DFT results

crystal  symmetry  case  observed  method  remark  result
Co2Al2Ge  P-3m1, trigonal  -  -  r2SCAN+SOC  -  calculated band gap 0.00 eV
LaZnPO  R-3m, rhombohedral  uniaxially strained by -4.5% along [11-20]  -  PBEsol  -  lowest optical phonon at the zone centre (negative if imaginary) 70.70 cm⁻¹
LiAsN2  I-42d, tetragonal  -  -  vdW-DF-cx  -  calculated band gap 2.98 eV
α-MgSO4  -  pressurized to 7.5 GPa  MgSO4 (Cmcm): bulk modulus 64.11 GPa (neutron powder diffraction to 6.4 GPa at room temperature)  PET-OMAD-S (machine-learned potential)  -  bulk modulus 107 GPa
Al5PAs3Sb  Imm2, orthorhombic  -  -  HSE06  -  calculated band gap 1.74 eV
ordered Sn0.875Si0.125  R3m, rhombohedral  -0.75% (11-20) biaxial strain  -  PET-OMAD-S (machine-learned potential)  -  volume 32.5 Å³ per atom
SrPdF6  Fm-3m, cubic  +3% (001) biaxial strain  -  HSE06  -  volume 21.0 Å³ per atom
CaTiIrIn  F-43m, cubic  -  -  PET-OMat-S (machine-learned potential)  -  volume 18.6 Å³ per atom
NiSi  Pmmn, orthorhombic  shear strain of +1.12% between the [001] and [010] directions  unstrained NiSi (Pnma): band gap 0 eV (metallic, no gap)  MS-B86bl  -  calculated band gap 0.00 eV
cubic Cu3N  -  +0.75% (001) biaxial strain  Cu3N (cubic anti-ReO3, Pm-3m): highest zone-centre phonon 629.1 cm⁻¹ (film, FTIR reflectivity and transmissivity)  PBEsol+U  without LO-TO splitting  highest zone-center phonon frequency 692 cm⁻¹
Ca2ZnAuN  P4/mmm, tetragonal  -  -  HSE06  -  elastic constant C33 124.0 GPa; elastic constant C44 34.19 GPa; Poisson's ratio (Hill average) 0.270; longitudinal speed of sound in a polycrystal 4.279 km/s; transverse speed of sound in a polycrystal 2.401 km/s; elastic Debye temperature 296.7 K
HfVPd2Si4  P4/mmm, tetragonal  -  -  PET-MAD-S 1.6 (machine-learned potential)  -  formation energy -0.42 eV per atom